First-principles data

PBEsol gives Au3Cu5Sn8 (Pm) a volume per atom of 19.9 Å³ per atom. MACE-MPA-0+D3(BJ) (machine-learned potential) gives ordered In<sub>0.25</sub>Ga<sub>0.75</sub>Se<sub>0.75</sub>S<sub>0.25</sub> (P3m1) (at 6 GPa) a volume per atom of 21.7 Å³ per atom. r²SCAN gives Ni<sub>2</sub>Cu<sub>3</sub> (C2/m) (-3% uniaxial strain along [100]) a volume per atom of 10.9 Å³ per atom. r²SCAN gives ordered Zn<sub>0.5</sub>Hg<sub>0.5</sub>Se<sub>0.5</sub>Te<sub>0.5</sub> (P3m1) a volume per atom of 29.0 Å³ per atom. PBE predicts that Hf<sub>2</sub>VTaSi<sub>4</sub> (Pmmm) has a volume per atom of 16.0 Å³ per atom. PET-OMAD-S (machine-learned potential) gives β-Si<sub>3</sub>N<sub>4</sub> a volume per atom of 10.5 Å³ per atom. In experiments on it, the volume is 10.39 Å³/atom (150 K, diffraction). MS2 gives HfSiO<sub>4</sub> (F-43m) a volume per atom of 23.3 Å³ per atom. In the lab, HfSiO4 (I41/amd) shows a volume of 10.73 Å³/atom (diffraction). PET-MAD-S 1.6 (machine-learned potential) gives Ta<sub>3</sub>WTiC<sub>5</sub> (Imm2) a volume per atom of 10.8 Å³ per atom. SevenNet-0 (machine-learned potential) gives CaCdAsI (Pmm2) (at 1 GPa) a volume per atom of 36.9 Å³ per atom. PBE predicts that Hf3CrC2N2 (P4mm) (+0.5% biaxial strain in the (001) plane) has a volume per atom of 11.7 Å³ per atom. PBEsol+D3(BJ) predicts that InTe (P6<sub>3</sub>/mmc) has a volume per atom of 33.2 Å³ per atom. Experimentally, InTe (Fm-3m) has a volume of 29.22 Å³/atom (diffraction). revPBE+D3 predicts that ordered Mg<sub>0.375</sub>Cd<sub>0.5</sub>Hg<sub>0.125</sub>Se (Pm) (+1% biaxial strain in the (010) plane) has a volume per atom of 27.5 Å³ per atom.